C6H18AlCl3N2 (Pnma): calculated and measured properties

Volume: calculated: r2SCAN+D4 9.963 Å³/atom; rVV10 9.785 Å³/atom; PET-OMAD-S+D3(BJ) (machine-learned potential) 9.37 Å³/atom; HSE06+D3 9.974 Å³/atom; r2SCAN+D3(BJ) 9.827 Å³/atom | lab: 10.38 Å³/atom (203 K, diffraction)